First-principles data

We ran r2SCAN+SOC on As3RbZn4 [P4/mmm, no. 123] and found that its Eg (r2SCAN+SOC) is 0.21 eV. As measured, it has a band gap of 0.58 eV (polycrystal, Arrhenius fit of intrinsic resistivity above 595 K).